Simulation summary

With HSE06 hybrid DFT, we obtain for low-temperature monoclinic BaBiO3 [P21/c, #14] a theoretical band gap of 0.56 eV.
Calculations on In3AlN2Sb2 [Amm2, #38] with PET-OMat-S (machine-learned potential) (remark: without LO-TO splitting) yield a top optical phonon of 565 cm⁻¹.
Calculations on C15 YNi2 with r2SCAN meta-GGA yield a density of 7.573 g/cm³, a mean distance to the nearest neighbour of 2.664 Å, a lattice constant a of 7.126 Å and a mean distance from the Y site to its 16 nearest neighbours of 2.987 Å. In experiments on it, a = 7.181 Å (diffraction).
With mBJ, we obtain for Ni2SiO4 [Fd-3m, #227] (-1% uniaxial strain along [111]) a theoretical band gap of 4.36 eV.
With PET-OMat-S (machine-learned potential), we obtain for ThCr2Si2-type LaCo2Si2 [I4/mmm] a volume of 16.1 Å³ per atom. As measured, LaCo2Si2 (I4/mmm) has a volume of 16.27 Å³/atom (diffraction).
Calculations on Zr8V [I4/mmm, #139] (+1.5% biaxial strain in the (001) plane) with PET-OMat-S (machine-learned potential) yield a volume of 22.2 Å³ per atom.
With GGA-PBEsol, we obtain for ZnRhSi2 [P4/nmm, #129] (+4.5% uniaxial strain along [010]) a volume of 14.4 Å³ per atom.
Calculations on C3Te2 [Cmce, #64] (at 2 GPa) with r2SCAN+D3(BJ) yield a density of 4.499 g/cm³, a mean distance to the nearest neighbour of 1.533 Å, a shortest distance from C to its first shell of neighbours of 1.276 Å, a longest distance from C to its first shell of neighbours of 1.276 Å and a change in volume of -16.89 %.
With GGA-PBEsol, we obtain for URuGa [P-62m, #189] (+1.5% uniaxial strain along [0001]) a volume of 17.5 Å³ per atom.
With WC, we obtain for Cd3Sn2Se2Te3 [C2/m, #12] (+0.75% biaxial strain in the (001) plane) a theoretical band gap of 0.00 eV.
Calculations on Al4B3As7 [R3m, #160] with PET-OMAD-S (machine-learned potential) yield an energy of formation of -0.03 eV per atom.
With DD-r2SCANH, we obtain for AlGaO3 [C2/c, #15] (-1.6% biaxial strain in the (001) plane) a theoretical band gap of 6.50 eV. In the lab, AlGaO3 (alloy, R-3c) shows a band gap of 6.45 eV (film, XPS energy-loss onset).
Calculations on YGe2 [I4/mmm] with GGA-PBEsol yield an energy of formation of -0.47 eV per atom.
With GGA-PBEsol, we obtain for Mg2SnSiAs4 [I-4] (-1% biaxial strain in the (100) plane) an onset of strong absorption (10 per μm) of 1.818 eV, a reflectance at 589 nm of 42.56 %, a refractive index at 589 nm of 4.356, an extinction coefficient at 589 nm of 1.284, a refractive index at 193 nm of 1.227 and an extinction coefficient at 193 nm of 2.433.
Calculations on RbAgHgS2 [I-4m2, #119] with PET-OMAD-S (machine-learned potential) yield a lowest optical phonon at the zone centre (negative if imaginary) of 39.85 cm⁻¹.
With r2SCAN meta-GGA, we obtain for Na2TeF6 [P-31m, #162] (P-31m order with 33% unlike pairs) a volume of 12.5 Å³ per atom.
With HSE06+D3(BJ), we obtain for ZrTe2 [P63mc, #186] a bulk modulus of 35 GPa.
Calculations on YPdMn [Pmma, #51] with GGA-PBEsol (remark: not the ground state; doubtful) yield an elastic Debye temperature of 283.4 K.
With HSE06+D3, we obtain for NbF5 [P4/n, #85] a lattice constant a of 6.427 Å, a lattice constant c of 4.199 Å, a density of 3.598 g/cm³, a mean distance to the nearest neighbour of 1.856 Å, a shortest distance from F to its first shell of neighbours of 1.851 Å and a longest distance from F to its first shell of neighbours of 1.884 Å. Measurements on NbF5 (monoclinic, C2/m) find a density of 3.54 g/cm³ (single crystal).
Calculations on TaCo [Pm-3m, #221] (-3% biaxial strain in the (001) plane, other dimensions held) with DFT-LDA (remark: not the ground state) yield a net moment of 0.00 μB per atom.
With r2SCAN meta-GGA, we obtain for Fe2AlB2 [Cmmm, #65] a volume of 9.1 Å³ per atom. In experiments on Fe2AlB2 (Cmmm), the volume is 9.28 Å³/atom (diffraction).
Calculations on CaOF [C2/m, #12] (+3.6% biaxial strain in the (001) plane) with r2SCAN meta-GGA yield a theoretical smallest direct gap of 4.581 eV.
With r2SCAN meta-GGA, we obtain for CsMg4SbAs2 [P4/mmm, #123] a theoretical smallest direct gap of 1.381 eV.
With GGA-PBEsol, we obtain for Ti2FePtNi4Pd4 [P1, #1] a density of 10.69 g/cm³, a mean distance to the nearest neighbour of 2.562 Å, a lattice constant a of 5.291 Å, a lattice constant b of 5.304 Å, a lattice constant c of 6.421 Å and a mean distance from the Ti site to its 12 nearest neighbours of 2.648 Å.
With HSE12, we obtain for Ga2S2Te [R-3m] a density of states within about 0.2 eV of the Fermi level of 0.160 states/eV per atom.
Calculations on α-CF4 [C2/c] (at 1.5 GPa) with rVV10 (remark: doubtful: two programs disagree under rVV10) yield a hole mass (harmonic mean over directions) of 6.413 m_e.
With HSE06 hybrid DFT, we obtain for Ba2Si3O8 [P21] (-0.75% biaxial strain in the (001) plane) (remark: doubtful) a hole mass (harmonic mean over directions) of 5.177 m_e.
Calculations on RaPtCl6 [R-3m, #166] (+1.5% biaxial strain in the (0001) plane) with MN12-SX yield an onset of strong absorption (10 per μm) of 3.967 eV, a reflectance at 589 nm of 12.10 %, a refractive index at 589 nm of 2.067, an extinction coefficient at 589 nm of 0.000, a refractive index at 193 nm of 1.681 and an extinction coefficient at 193 nm of 1.042.
Calculations on WSe3 [C2/m, #12] with GGA-PBEsol yield a volume of 22.5 Å³ per atom.
Calculations on FeAu2In [Pmmm, #47] with r2SCAN meta-GGA yield a volume of 17.2 Å³ per atom.
Calculations on Cu2SiSe3 [Cc] (+0.75% biaxial strain in the (010) plane) with GGA-PBEsol yield a volume of 20.6 Å³ per atom.
Calculations on Hf4O5 [I4/m, #87] with GGA-PBEsol yield a volume of 11.5 Å³ per atom.